We ran DFT (LDA) on the (112̄0) surface plane of AlGaNP in P3m1 (thickness t = 3.5 Å) and found that its ionization energy is 5.84 eV.
We ran DFT (r2SCAN) on a 2D sheet of Pt₂S₃Se₅Sn₂ (remark: doubtful) and found that its ionization energy is 5.76 eV.
When the (100) surface plane of CoLiO₄P in I4̄ (thickness t = 7.1 Å) is calculated with WC, the ionization energy is 5.50 eV.
When the (11-20) surface of wurtzite BP in P63mc (11.2 Å film) is calculated with DFT-PBE, the ionization energy is 5.44 eV.
When the (001) surface plane of AlTaO₄ (aluminum tantalum oxide) in C2/m (thickness t = 6.2 Å) is calculated with DFT-PBE, the ionization energy is 6.81 eV.
We ran PBE+D3(BJ) on a 2D sheet of WS₂ (tungsten sulfide) in P6₃/mmc (layer count 2) and found that its ionization energy is 5.25 eV. Experiment gives WS2 (R3m) an ionisation energy of 5.74 eV (film, 1 layer).
When the (11-20) surface of BeCdZnSe3 in P3m1 (7.9 Å film) is calculated with DFT (r2SCAN), the ionization energy is 6.07 eV.
When the (11-20) surface of ScAl3N4 in P3m1 (8.0 Å film) is calculated with r²SCAN+rVV10, the ionization energy is 5.13 eV.
When the (112̄0) surface plane of Hg₂STe in R3m (thickness t = 8.8 Å) is calculated with DFT (LDA), the ionization energy is 5.41 eV.
We ran HSEsol on a thin film exposing the (112̄0) face of Sb (ca. 11 Å thick, outermost antimony exchanged for arsenic) (remark: doubtful: the k-points may have missed a band edge, or a crossing of bands) and found that its ionization energy is 5.15 eV.
We ran vdW-DF-cx on the (100) surface of Ga3AsP2 in Cmc21 (11.6 Å film) and found that its ionization energy is 5.16 eV.
When the (100) surface plane of PbFCl-type OSZr (thickness t = 9.0 Å) is calculated with HSE06@PBE, the ionization energy is 6.48 eV.